DFT results

crystal & symmetry & system & lab value & theory & remark & highest zone-center phonon frequency [cm⁻¹] \\
\hline
orthorhombic Cu$_{2}$SiSe$_{3}$ & Cmc2$_{1}$ & - & - & GGA-PBEsol & without LO-TO splitting & 420 \\
monoclinic Ge$_{6}$S$_{2}$Te$_{3}$Se & Cm & - & - & r²SCAN & doubtful: it relaxed to a cell whose proportions differ from the given one's by over 8%; without LO-TO splitting & 257 \\
Sr2Bi2O7 & Imma & -1.6% uniaxial strain along [001] & - & r²SCAN & without LO-TO splitting & 681 \\
tetragonal Pb$_{2}$MgS$_{2}$Se & I4/mmm & - & - & GGA-PBEsol & without LO-TO splitting & 266 \\
Ge8SSe6Te & Cmmm & - & - & PET-OMAD-S (machine-learned potential) & without LO-TO splitting & 178 \\
Mn$_{2}$AlB$_{2}$ MAB phase & - & +2% uniaxial strain along [100] & - & GGA-PBEsol & without LO-TO splitting & 897 \\
rhombohedral Cs$_{3}$K$_{2}$AuSb$_{2}$ & R$\bar{3}$m & - & - & r²SCAN & without LO-TO splitting & 160 \\
tetragonal Li$_{2}$CdI$_{4}$ & P$\bar{4}$2m & +1.2% biaxial strain in the (001) plane & - & r²SCAN+D3(BJ)-ATM & without LO-TO splitting & 310 \\
zinc-blende InSb & F-43m & - & highest zone-centre phonon 180 cm⁻¹ (zinc blende, Raman spectroscopy) & GAM & without LO-TO splitting & 154 \\
Li2H6PtO6 & P-3 & - & - & HSE06+D3 & without LO-TO splitting & 3674 \\
rhombohedral ReB$_{2}$ & R$\bar{3}$m & - & - & PET-OMAD-S (machine-learned potential) & without LO-TO splitting & 931 \\
orthorhombic KSiO$_{2}$H & Cmcm & - & - & SevenNet-0 (machine-learned potential) & doubtful: it relaxed to a cell whose proportions differ from the given one's by over 8%; without LO-TO splitting & 2065 \\